| Formula | Space group | Case | Theory | Remark | Result | expt. |
|---|---|---|---|---|---|---|
| SrCd2S3 | Cmmm | - | PET-OMat-S (machine-learned potential) | - | wavenumber of the lowest-lying optical phonon at the Brillouin zone centre (negative if imaginary) -79.86 1/cm | - |
| TiNbN2 | P-6m2 | on the lattice of HfNbN2 | GGA-PBE | - | mean NN distance 2.243 Å; ⟨d⟩ from the Ti site to its 6 NNs 2.242 Å | - |
| VZn3 | Pm-3m | - | GGA-PBEsol | - | volume per atom 13.3 Å3/atom | volume = 14.24 Å³/atom (diffraction) |
| CuZn2GaS4 | I-42m | -1% uniaxial strain along [001] | GGA-PBEsol | without LO-TO splitting | highest-frequency Γ mode without LO–TO splitting 352 1/cm | - |
| Hf2ZrS3Se3 | - | 2D sheet, +0.5% uniaxial strain along a shortest lattice vector | GGA-PBEsol | - | direction-averaged hole mass mh (harmonic mean) 0.191 m_e; E_strain 0.198 meV/atom; uniaxial membrane stress (negative in compression) 0.370 N/m | - |
| willemite-II silicon nitride | - | - | PET-MAD-S 1.6 (machine-learned potential) | - | volume per atom 9.6 Å3/atom | Si3N4 (P63/m): volume = 10.39 Å³/atom (150 K, diffraction) |
| cerium monoxide (CeO) | R3m | at 9 GPa | PBE+D3(BJ) | not the ground state | magnetic moment per atom 0.06 μB per atom | - |
| WRe3O12 | Pmm2 | +1.6% uniaxial strain along [100], other dimensions held | rVV10 | - | uniaxial tensile stress (negative in compression) 4.146 GPa | - |